DFT results

DFT (PBE) predicts that hexagonal La2O3 (P-3m1) (biaxial ε_∥ = -4.5%, (11-20) plane) has an average electronic part of the relative permittivity of 4.948 and a directionally averaged long-wavelength refractive index of 2.224. Measurements on unstrained La2O3 (P-3m1) find an electronic permittivity of 4 (refractive index squared) and a refractive index of 2.03 (at 589 nm, only one index listed).

RPBE gives CuAu-ordered Ga0.5Al0.5N an average electronic part of the relative permittivity of 5.074. Experimentally, Ga0.5Al0.5N (alloy, P63mc) has an electronic permittivity of 4.4 (film, in the basal plane, infrared ellipsometry).